Crystal, Symmetry, Case, Method, Result, measured
tetradymite-type Sb2SeTe2, -, -, PBE+D3(BJ), lattice constant a 4.188 Å; lattice constant c 29.30 Å; density 6.465 g/cm³; mean distance to the nearest neighbour 2.987 Å; mean spacing of the layers 9.768 Å, "a = 4.178, c = 29.896 Å (rhombohedral tetradymite, 300 K, hexagonal setting, powder XRD)"
Ti5CN4, #87, -, GGA-PBE, lattice constant a 6.748 Å; lattice constant c 4.262 Å, -
TiCu, #38, "Zr_{Ti} (site 3 of 3), 16.7% Zr doping", GGA-PBE, lattice constant a 4.479 Å; lattice constant b 2.800 Å; lattice constant c 14.49 Å; mean distance from the doped site to its 12 nearest neighbours 2.837 Å; change in volume per atom 3.615 %, -
ZrTi2Ga4, #139, -, r²SCAN, lattice constant a 6.525 Å; lattice constant c 5.438 Å, -
MgZnO2, #38, "N_{O} (next to 2 Mg and 3 Zn), -0.5% biaxial strain in the (10-10) plane, 1/16 doping", GGA-PBEsol, lattice constant a 4.260 Å; lattice constant b 3.458 Å; lattice constant c 6.058 Å; mean distance from the doped site to its 5 nearest neighbours 2.017 Å; change in volume per atom 0.034 %, -
β-bismuth tetratitanate, -, "P_{O} (site 2 of 6), 9.09% P doping", GGA-PBEsol, lattice constant a 16.07 Å; lattice constant b 3.702 Å; lattice constant c 11.56 Å; mean distance from the doped site to its 2 nearest neighbours 2.640 Å; change in volume per atom 11.99 %, -
Sb2BiBrI2, #4, -, PBE+D3(BJ), lattice constant a 4.329 Å; lattice constant b 10.15 Å; lattice constant c 9.246 Å, -
MgTiB4, #191, -, LDA, lattice constant a 3.010 Å; lattice constant c 6.697 Å, -
Zr2CN, #166, "O_{N}, 1/7 substitution", GGA-PBEsol, lattice constant a 3.263 Å; lattice constant c 16.01 Å; mean distance from the doped site to its 6 nearest neighbours 2.361 Å; change in volume per atom 0.035 %, -
costibite cobalt antimony sulfide, #31, -, GGA-PBEsol, lattice constant a 3.583 Å; lattice constant b 4.787 Å; lattice constant c 5.755 Å; density 7.158 g/cm³; mean distance to the nearest neighbour 2.316 Å; shortest distance between two atoms 2.246 Å, "a = 3.608, b = 4.873, c = 5.852 Å (diffraction, on the paper's own axes), density 6.89 g/cm³ (costibite, calculated from X-ray cell)"
GaAlNP, #25, "Cd_{Ga}, 1/8 substitution", r²SCAN, lattice constant a 3.422 Å; lattice constant b 3.572 Å; lattice constant c 5.019 Å; mean distance from the doped site to its 4 nearest neighbours 2.379 Å; change in volume per atom 1.422 %, -
Rh3Pb2S2, R-3m, "N substituting for S, 1 in 8", r²SCAN, lattice constant a 5.734 Å; lattice constant c 13.80 Å; mean distance from the doped site to its 3 nearest neighbours 2.014 Å; change in volume per atom -1.899 %, -